Crystal	Space group	System	Method	Remark	Result	observed
NbGe3	I4/mmm	-	DFT-PBEsol	-	volume per atom 16.8 Å³/atom	-
In2Pt	#225	-	optB86b-vdW	-	volume per atom 22.1 Å³/atom	volume 21.37 Å³/atom (diffraction)
SnCuSc	#216	-	PET-OMAD-S (machine-learned potential)	-	polycrystalline shear modulus in the Voigt-Reuss-Hill approximation 53.61 GPa; E_Hill 132.1 GPa; elastic stiffness c11 151.9 GPa; elastic stiffness c12 47.47 GPa; elastic stiffness c44 54.56 GPa; VRH Poisson's ratio 0.232	-
Mo3Ti	#65	-	DFT-r2SCAN	-	volume per atom 15.7 Å³/atom	-
NaIn	Fd-3m	-	DFT-PBEsol	doubtful	λ_ep 0.306	-
α-Mg3Bi2	P-3m1	-	PET-OMAD-S (machine-learned potential)	-	bulk elastic modulus 39 GPa	bulk modulus 38.4 GPa (resonant ultrasound spectroscopy)
half-Heusler titanium cobalt antimonide	-	at 4 GPa	B3LYP	-	calculated band gap E_g 2.04 eV	-
CaZn5	P6/mmm	on the lattice of CaPd5	DFT (LDA)	-	electronic density of states near the Fermi level (within about 0.2 eV) 0.363 states/eV per atom	-
Ga2ScYN4	#99	-	DFT-r2SCAN	-	ρ_calc 5.905 g cm⁻³; mean nearest-neighbour distance 2.029 Å; length of lattice vector a 3.284 Å; lattice constant c 8.585 Å; average Ga-site bond length (6 nearest neighbors) 2.221 Å	-
ZnLi2Ge	#216	-	DFT-r2SCAN	-	bulk elastic modulus 54 GPa	-
double perovskite barium zinc tungstate	-	-	PBE0@PBE	-	calculated band gap E_g 5.53 eV	-
B3 beryllium selenide	-	+2.4% uniaxial strain along [110]	DFT-PBEsol	-	ρ_calc 4.274 g cm⁻³; mean nearest-neighbour distance 2.221 Å; shortest Se–neighbor distance in the first coordination shell 2.221 Å; longest Se bond length in the first coordination shell 2.241 Å; strain averaged over the two transverse directions -0.518 %	unstrained BeSe (sphalerite, F-43m): density 4.315 g/cm³
mercuric bromide	#166	-	DFT-HSE06	-	calculated direct band gap 2.531 eV	HgBr2 (Cmc21): band gap 3.5 eV (end member of Hg(Br,I)2 series)
Na4Br3F	Pm-3m	-	DFT-PBE	-	polycrystalline shear modulus in the Voigt-Reuss-Hill approximation 12.67 GPa; E_Hill 31.78 GPa; highest Γ-point phonon frequency of the simulation cell 184.2 1/cm; VRH Poisson's ratio 0.254; polycrystalline longitudinal elastic wave velocity v_l 3.620 km/s; transverse wave speed c_T in a polycrystalline solid 2.078 km/s	-
aluminum nitride	-	+2.4% biaxial strain in the (0001) plane, other dimensions held	DFT-PBEsol	-	mean nearest-neighbour distance 1.927 Å; shortest Al–neighbor distance in the first coordination shell 1.927 Å; longest Al bond length in the first coordination shell 1.931 Å	-
Al2BP3	I-4m2	+1% uniaxial strain along [100]	DFT-r2SCAN	-	harmonic average of the effective mass of holes over crystal directions 0.347 m_e	-